First-principles data

Within r²SCAN+rVV10, TlSb (Pm-3m) is found to have an average volume per atom of 28.5 Å³ per atom. In experiments on TlSb (Pm-3m), the volume is 28.76 Å³/atom (diffraction). Within r²SCAN+rVV10, PrPdSb2 (P4/nmm) (remark: 4f moments left out) is found to have a net magnetic moment μ of 0.00 μ_B/atom. BaIn2Al2 (I4/mmm) was studied in r2SCAN, where its formation energy with respect to competing phases equals 6 meV per atom, its cohesive energy equals 3.20 eV atom⁻¹ and its Fermi-level density of states equals 0.18 per eV per atom. Ag2BaSe2 (P-3m1) (start: r²SCAN) was studied in derived from G0W0 from r²SCAN, where its theoretical G0W0 bandgap mismatch relative to a target of 2.3 eV equals 0.59 eV. CaPtH3 (Pm-3m) was studied in r2SCAN, where its average volume per atom equals 10.3 Å³ per atom. RbLaCd3Se5 (P3m1) was studied in r2SCAN, where its optical dielectric constant calculated with r2SCAN equals 5.62. CsScO2 (P63/mmc) (carriers: electrons) was studied in a thermal average over PBEsol's bands (fitted to HSE06's), where its m*_cond (electrons, HSE06 bands) equals 0.442 m0. Within r²SCAN+rVV10, Hg2CdS2Br2 (I212121) is found to have a net magnetic moment μ of 0.00 μ_B/atom.